Calculated properties

1. KLaTi2O6 (space group #123), (001)-plane biaxial strain: +2.4%: HSE06 hybrid DFT calculated lowest direct bandgap 3.438 eV
2. tetragonal SrTiO3 (space group I4/mcm), +3% uniaxial strain along [001]: GGA-PBEsol atomic volume 12.0 A^3/atom [expt.: unstrained SrTiO3 (I4/mcm): volume 11.84 Å³/atom (diffraction)]
3. rutile RuO2: GGA-PBE atomic volume 10.7 A^3/atom [expt.: volume 10.45 Å³/atom (diffraction)]
4. CsRbAgAuCl6 (space group #216): TPSS ΔE_f -1.02 eV per atom
5. Cu2ScAlO4 (space group C2/m), -0.5% uniaxial strain along [010]: r2SCAN meta-GGA d_max from Cu to its first coordination shell 1.846 angstrom, strain averaged over the two transverse directions 0.096 %
6. TaMoN2 (space group #156): r2SCAN meta-GGA (remark: doubtful: it includes the strain energy of another functional's geometry) ΔE_f -0.57 eV per atom
7. ordered Sc0.5In0.25Al0.25N (space group #123), at the lattice parameters of Sc2GaAlN4: GGA-PBEsol elastic modulus C33 479.2 GPa, elastic modulus C44 160.9 GPa, Hill-averaged Poisson ratio 0.243, isotropic aggregate V_P 9.294 km s⁻¹, transverse sound velocity v_t of the polycrystalline aggregate 5.415 km s⁻¹, Debye temperature Θ_D from the average sound velocity 824.5 K
8. NaLaTi2O6 (space group #121): PBE0 calculated band gap 4.34 eV
9. YScAlN3 (space group #8), uniaxially strained by +3% along [010]: r2SCAN meta-GGA atomic volume 11.6 A^3/atom
10. TlAg2PS4 (space group #121): PET-OMat-S (machine-learned potential) atomic volume 23.5 A^3/atom
11. Ca2BiTaO6 (space group #87): GGA-PBE CBM effective mass 0.66 m₀
12. marcasite-type RuAs2, (001)-plane biaxial strain: +2%: GGA-PBE unit-cell parameter a 5.595 angstrom, unit-cell parameter b 6.366 angstrom, unit-cell parameter c 2.981 angstrom, calculated density 7.849 g/cc, mean nearest-neighbor separation 2.513 angstrom, shortest Ru nearest-neighbour distance 2.513 angstrom [expt.: RuAs2 (Pnnm): a = 5.428, b = 6.183, c = 2.969 Å (diffraction, on the paper's own axes); unstrained RuAs2 (loellingite, Pnnm): density 8.364 g/cm³ (298 K)]
13. ordered Hf0.25Zr0.75O2 (space group #115): GGA-PBE unit-cell parameter a 3.614 angstrom, unit-cell parameter c 10.54 angstrom, calculated density 7.001 g/cc, mean nearest-neighbor separation 2.076 angstrom
14. InAl2As2Sb (space group #44), uniaxially strained by -3% along [001]: r2SCAN meta-GGA unit-cell parameter a 4.254 angstrom, unit-cell parameter b 4.284 angstrom, unit-cell parameter c 17.38 angstrom, calculated density 4.617 g/cc, mean nearest-neighbor separation 2.537 angstrom, shortest In nearest-neighbour distance 2.630 angstrom
15. Nb2CN (space group #44): r2SCAN meta-GGA atomic volume 11.0 A^3/atom
16. FeBiCl (space group Pmn21): DFT-LDA electronic density of states near the Fermi level (within about 0.2 eV) 0.961 states/eV per atom, spin polarization near E_F -50.51 %, highest spin moment of any atom 2.492 μB